First-principles data

At the r²SCAN level, ordered Ti2PtSi1.5Ge0.5 (Amm2, no. 38) shows a theoretical density of 8.207 g/cm^3, an average nearest-neighbor distance of 2.453 Å, a unit cell dimension a of 3.827 Å, a lattice parameter b of 8.863 Å, a lattice constant c of 8.812 Å and a mean distance d_avg of the 4 nearest atoms from the Pt site of 2.442 Å.
At the r²SCAN+rVV10 level, OsNb3 (P4/mmm, no. 123) shows a theoretical bandgap energy of 0.0 eV. In the lab, OsNb3 (Pm-3n) shows a band gap of 0 eV (a metal, no gap).
At the rigid-ion Morse (force field) level, rutile SnO2 (P42/mnm) (+1.6% uniaxial strain along [110]) shows a total energy per atom referenced to zero strain of 3.561 meV atom⁻¹ and a σ_uniaxial (tensile > 0) of 5.866 GPa.
At the r²SCAN level, GaMnZr2Hf3Sb2 (Amm2, no. 38) (spin-polarized, FM) shows a theoretical bandgap energy of 0.0 eV.
At the r²SCAN level, SnFe7 (I4/mmm, no. 139) shows a N(E) within ~0.2 eV of E_F of 0.504 states/eV per atom, a spin polarisation near the Fermi level of -34.87 %, a max. atomic spin moment m_s of 2.768 μ_B and an orbital moment m_orb of the most strongly magnetic element of 0.058 μ_B.
According to PBEsol, alpha-tungsten monoboride (at 10 GPa) has a N(E) within ~0.2 eV of E_F of 0.289 states/eV per atom.
At the PBEsol level, MgGaZn2 (Pmma, no. 51) shows a bulk modulus B of 64 GPa.
At the WC level, cadmium aluminate (P-42m, no. 111) shows a mean atomic volume of 13 Å³/atom.
At the rVV10 level, ordered Al0.25Ga0.75SnS (Pm, no. 6) (at 1.5 GPa) (remark: doubtful: the cells may differ in a second way, such as a distortion that only some of them made, so their differences needn't come from the stated change) shows a theoretical density of 4.742 g/cm^3, an average nearest-neighbor distance of 2.462 Å, a minimum first-shell coordination distance d_min of Sn of 2.733 Å, a first-shell Sn bond distance (max.) of 2.765 Å and a relative volume variation of -4.784 %.
According to r²SCAN, Hf4FeCu3 (Pmmm) (+1.6% biaxial strain in the (001) plane) has a theoretical bandgap energy of 0.0 eV.
At the PBEsol level, ZnCuAgSiSe4 (I-4, no. 82) shows an E_f of -0.3 eV atom⁻¹.
At the r²SCAN+D4 level, CO2 (P42/mnm) shows a mean atomic volume of 14 Å³/atom. Experimentally, CO2 (Pa-3) has a volume of 14.82 Å³/atom (150 K, diffraction).
At the PBE0 level, ZnCu2SiSe2Te2 (C2, no. 5) shows a mean atomic volume of 24 Å³/atom.
According to LDA, ScInAlN3 (P3m1) has an electron band mass of 0.26 m0.
At the LDA level, ordered Ga0.5Al0.5P0.5Sb0.5 (P3m1, no. 156) shows a bulk modulus B of 66 GPa.
According to LDA, SnHgCu2STe3 (Cm, no. 8) (uniaxial strain ε = +2% along [010]) has a N(E) within ~0.2 eV of E_F of 0.062 states/eV per atom.